Computed values

Pd2BaS4 (No. 11) | DD-r²SCANH with spin-orbit coupling | excess of the least direct gap over the band gap by DD-r2SCANH: 0.18 eV
(11-26) Co7Mn2Dy3 surface (No. 166) | r2SCAN meta-GGA | surface energy: 1.74 J/m²
CuHg2AlS4 (I-4), interstitial Ni | r²SCAN, against HSE06's band edges | defect's donor level, below the conduction-band bottom: 0.44 eV | defect's deepest level, from the nearer band edge: 0.44 eV
alpha-ThSi2-type LaSi2 (I41/amd) | DFT (PBEsol) | mean energy of a set of vacancies: 0.99 eV
Sr2V3O9 (Cc), (010) surface | r2SCAN meta-GGA | ionization energy: 5.01 eV
Ti8SrBa7O24 (No. 107), H_i | the study of a defect (r²SCAN, against HSE06's band edges) | defect's formation energy in mid-gap, under the growth that favours it: 0.31 eV
(100) Al4Mg8Sr surface (No. 139) | r2SCAN meta-GGA | surface energy: 0.76 J/m²
Mg3SeS2 (Cc) | r2SCAN meta-GGA | electronic permittivity by r2SCAN: 3.94
wurtzite-derived Zn2PN3 | DD-RSH-CAM with spin-orbit coupling | calculated band gap: 4.80 eV; vs expt.: band gap = 3.8 eV (powder, 295 K, diffuse reflectance)
AuZr36Ge17N18 (No. 187) | r2SCAN meta-GGA | magnetic moment: 0.00 μB per atom
GaBiS3 (No. 14) | r²SCAN+rVV10 | density: 4.96 g/cm³ | energy above competing phases: 31 meV/atom | cohesive energy: 3.57 eV/atom
thallium(I) orthovanadate (Tl3VO4) (No. 44) | r²SCAN+rVV10 | formation energy: -1.69 eV per atom